Crystal & Symmetry & Case & Functional & Volume [Å³ per atom] & lab value \\
\hline
trigonal TiNbNi$_2$Zn$_2$ & P$\bar{3}$m1, trigonal & at 20 GPa & r²SCAN & 12.1 & - \\
S & C2221 & - & r2SCAN+D3(BJ) & 24.7 & S (Fddd): volume = 25.76 Å³/atom (298 K, diffraction) \\
tetragonal TiMoRu$_3$Co$_3$ & P$\bar{4}$m2, tetragonal & - & SevenNet-0 (machine-learned potential) & 13.0 & - \\
ZnPd3 & I4/mmm & - & PET-OMat-S (machine-learned potential) & 15.0 & - \\
tetragonal ordered Mg$_{0.25}$Cd$_{0.5}$Hg$_{0.25}$Te & P$\bar{4}$2m, tetragonal & - & MACE-MPA-0 (machine-learned potential) & 36.4 & - \\
tetragonal ordered Cd$_{0.5}$Hg$_{0.25}$Zn$_{0.25}$Se & P$\bar{4}$m2, tetragonal & - & PET-OMAD-S (machine-learned potential) & 26.8 & - \\
hexagonal MoVSe$_4$ & P$\bar{6}$m2, hexagonal & - & rVV10 & 21.2 & - \\
CuNiO2 & C2/m & -0.5% biaxial strain in the (001) plane & GGA-PBEsol & 9.2 & - \\
Zr3TiO & Pm-3m & - & GGA-PBEsol & 17.4 & - \\
orthorhombic In$_2$O$_3$ & Pbcn, orthorhombic & +1.5% biaxial strain in the (001) plane & MACE-MPA-0 (machine-learned potential) & 13.0 & unstrained In2O3 (R-3c): volume = 12.61 Å³/atom (diffraction) \\
monoclinic Cs$_2$ZrCl$_4$Br$_2$ & C2/m, monoclinic & - & PET-OMAD-S (machine-learned potential) & 31.7 & - \\
La3SbTe2 & Immm & - & PET-OMAD-S (machine-learned potential) & 33.0 & - \\